According to r2SCAN, from the Fermi surface, RuCr [Pmma] has a directionally averaged Drude plasma energy of 3.92 eV.
At the r2SCAN+U level, GaMnBiO5 [P-1] shows a bulk modulus B0 of 127 GPa.
According to HSE06+D3, GaPHI [P3m1] has a cell volume per atom of 22.1 Å3/atom.
Experimentally, AlLuO3 (Pnma) has a thermal conductivity of 11 W/(m K) (perovskite, single crystal, undoped, approximate literature average). According to Boltzmann equation in r2SCAN, orthorhombic AlLuO3 has a coherence fraction κC/(κP + κC) at 300 K from r2SCAN BTE calculations of 4.63 %, a r2SCAN Boltzmann-transport lattice thermal conductivity anisotropy (highest/lowest direction) at 300 K of 1.11, a smallest principal value of the lattice thermal conductivity tensor at 300 K from the Boltzmann transport equation with r²SCAN of 10.37 W/m·K, a r2SCAN Boltzmann-equation mean phonon linewidth relative to frequency at 300 K of 1.39 % and an average κL at 300 K (BTE, r2SCAN) of 11.11 W/m·K.
According to vdW-DF-cx, ThOBr2 [R3m] has a net magnetization of 0.00 Bohr magnetons per atom.
Measurements on TiO2 (I41/amd) find a volume of 12.01 Å³/atom (diffraction). At the r2SCAN+U level, anatase TiO2 shows a cell volume per atom of 11.5 Å3/atom.
According to r2SCAN+rVV10, ordered Ge0.5Si0.5As [Cm] has a formation energy of -0.08 eV atom⁻¹.
At the r2SCAN+rVV10 level, the AgKSe(100) surface [Cmcm] shows a γ_surf of 0.28 J/m^2.
According to Eliashberg theory (on r2SCAN's linear response, with PBEsol's spin-orbit correction), IrGe4 [P3121] has a Sommerfeld coefficient γ (r2SCAN, SOC-corrected where applicable) of 4.28 mJ/(mol K²), an anisotropic Eliashberg Tc with the r2SCAN functional (incl. SOC correction, if any) of 1.0 K, a total EPC strength of 0.47, an isotropic Migdal–Eliashberg critical temperature of 0.8 K, a defect-free London length λL of 122 nm and a coherence length ξ of the defect-free superconductor from r2SCAN, with any correction for spin-orbit interaction of 383 nm.
According to DFT-r2SCAN, Hf4Cr3Ag2Si3O24 [R32] has a crystal density of 4.69 g/cc, an energy above the lowest-energy combination of other phases of 51 meV/atom and an atomization energy per atom of 6.04 eV atom⁻¹.
According to r2SCAN, quasi-harmonic to first order, Co2MgO4 [P2/m] has a mean linear thermal expansion coefficient at 300 K from r2SCAN of 7.3 10⁻⁶/K, an average linear thermal expansion coefficient from 300 to 1000 K calculated with r2SCAN of 9.2 10⁻⁶/K, a Grüneisen γ (300 K, r²SCAN) of 1.17 and a constant-volume thermal pressure coefficient at 300 K from the r2SCAN functional of 3.62 MPa/K.
At the DFT-r2SCAN level, the (110) surface of La3Ga3Al2O12 [Ia-3d] shows a VBM depth below vacuum of 6.25 eV.
At the DFT-r2SCAN level, Al6Co5Fe5Si4 [I-4] shows a crystal density of 6.55 g/cc, an energy above the lowest-energy combination of other phases of 10 meV/atom, an atomization energy per atom of 4.77 eV atom⁻¹ and a density of states at the Fermi energy of 0.11 per eV per atom.
At the DFT-PBEsol level, Ni3As [I-4] shows a cell volume per atom of 11.6 Å3/atom.
At the r2SCAN+rVV10 level, Be2ZnTe3 [Cmc21] shows a bulk modulus B0 of 58 GPa.
At the DFT-r2SCAN level, Co5Si9P [P-1] shows a shear modulus G of 77 GPa and an E-modulus of 205 GPa.